When BaCaTiO4 [I4mm] is calculated with LDA+U, the computed band gap is 2.09 eV.
When Mg2AsBr [R3m] is calculated with PBE+D3(BJ), the lowest optical phonon at the zone centre (negative if imaginary) is 46.51 cm⁻¹.
We ran PET-OMat-S (machine-learned potential) on GeSiCSn [P3m1] and found that its volume is 19.0 Å³ per atom.
We ran SevenNet-0 (machine-learned potential) on SnPbTeSe [Cm] (remark: doubtful) and found that its volume is 31.5 Å³ per atom.
When CaKCO3F [P-6m2, No. 187] is calculated with vdW-DF-cx (remark: doubtful), the hole mass (harmonic mean over directions) is 1.582 m_e.
When Sn5S3Se7 [Cm, No. 8] is calculated with PBE+D3(BJ), the energy of formation is -0.41 eV per atom.
We ran DFT (PBE) on Ta2Se3 [P21/m] and found that its energy of formation is -0.74 eV per atom.
When Sr2MnSi2O7 [P-421m] is calculated with PBE+U, the lattice constant a is 8.227 Å and the lattice constant c is 5.228 Å. In experiments on it, a = 8.121, c = 5.149 Å (melilite, tetragonal, 10 K, neutron powder diffraction).
When KY3S3TeSe [P-6] is calculated with PET-OMAD-S (machine-learned potential), the energy of formation is -1.34 eV per atom.
When a sheet of BiSbSTe2 is calculated with DFT-LDA (remark: doubtful), the electron affinity is 5.10 eV.
We ran PBE+U on Eu3BaI8 [I4/mmm, No. 139] and found that its lattice constant a is 8.110 Å and its lattice constant c is 16.21 Å.
When BaLuO2I [Cmcm] is calculated with DFT (PBEsol) (remark: doubtful), the mean distance from the Lu site to its 4 nearest neighbours is 2.130 Å.
When Sn3S2Se [P-3m1] (-0.5% uniaxial strain along [11-20]) is calculated with PET-MAD-S 1.6 (machine-learned potential), the energy relative to the unstrained cell is 0.100 meV/atom and the uniaxial stress, positive in tension is -0.263 GPa.
We ran DFT (PBE) on AlGaN2 [P3m1, No. 156] (in the unit cell of InAlN2) and found that its hole mass (harmonic mean over directions) is 0.487 m_e.
We ran DFT (r2SCAN) on Pd2CaAs2 [I4/mmm, No. 139] ((001) biaxial strain, ε = -3%) and found that its lowest optical phonon at the zone centre (negative if imaginary) is 55.09 cm⁻¹.
When Ta3Zr2HfN6 [Pmm2, No. 25] is calculated with r2SCAN+SOC, the density of states within about 0.4 eV of the Fermi level is 0.353 states/eV per atom.